DFT results

TiHf2NbC4 (C2/m)
functional: DFT-r2SCAN
remark: doubtful: it includes the strain energy of another functional's geometry
formation energy per atom: -1.00 eV/atom

LuSc2N3 (P-3m1), (10-10) surface, 8.4 Å film
functional: DFT-PBEsol
average nearest-neighbor distance: 2.080 Å
z_max − z_min of the slab's atomic positions: 6.904 Å
min. internuclear distance: 1.970 Å

ordered W0.5Mo0.5S2 (No. 187)
functional: HSE06@PBE
calculated largest spacing between adjacent energy levels near the Fermi level: 1.336 eV
calculated energy gap between occupied and unoccupied states: 1.336 eV
expt.: W0.5Mo0.5S2 (alloy, P63/mmc): band gap 1.4 eV (photoluminescence at ambient conditions)

CdBiS2Br (100) (No. 12), film thickness 13.2 Å
functional: DFT-PBE
valence band maximum below the vacuum level: 5.09 eV

rutile MnF2, Se incorporated on the F sublattice, substitution level 1/16
functional: LAK
remark: doubtful
net spin magnetization integrated over the cell: 1 μ_B

MnVN2 (R-3m)
functional: DFT-PBE
magnetic moment: 0.85 μB per atom

ordered In0.5Ga0.5AlO3 (No. 164)
functional: PBE+D3(BJ)
calculated minimum direct energy gap: 2.878 eV

δ3-MoN, O incorporated on the N sublattice (site 2 of 2), substitution level 1/16
functional: DFT (LDA)
density of states within about 0.4 eV of the Fermi energy: 0.379 states/eV per atom

ordered Sn0.25Ge0.75 (No. 42)
functional: AM05
density of states within about 0.4 eV of the Fermi energy: 0.074 states/eV per atom

AgAl (11-20) (No. 166), film thickness 10.4 Å
functional: PET-MAD-S 1.6 (machine-learned potential)
surface energy per unit area: 1.07 J m-2

ordered BiSbSe1.5Te1.5, Cl incorporated on the Te sublattice (site 2 of 3) in a sheet, substitution level 1/6
functional: DFT-PBE
calculated largest spacing between adjacent energy levels near the Fermi level: 0.322 eV
calculated energy gap between occupied and unoccupied states: 0.000 eV

rutile HfO2 (P42/mnm), (001) surface, 19.4 Å film
functional: vdW-DF-cx
remark: doubtful: it includes the strain energy of another functional's geometry
surface energy per unit area: 2.12 J m-2

ordered W0.5Mo0.5Ge0.5Si1.5 (010) (No. 38), film thickness 6.9 Å
functional: DFT-r2SCAN
density of states within about 0.2 eV of the Fermi energy: 0.598 states/eV per atom

Co2Ni4P3 (No. 38)
functional: PET-OMat-S (machine-learned potential)
Debye temperature from elastic wave velocities: 438.3 K

Li2AgBr3 (No. 12)
functional: PBE+D3
formation energy per atom: -1.33 eV/atom

tetragonal rutile VO2 (001), film thickness 5.7 Å
functional: rev-vdW-DF2
workfunction: 5.12 eV
expt.: VO2 (P21/c): work function 4.81 eV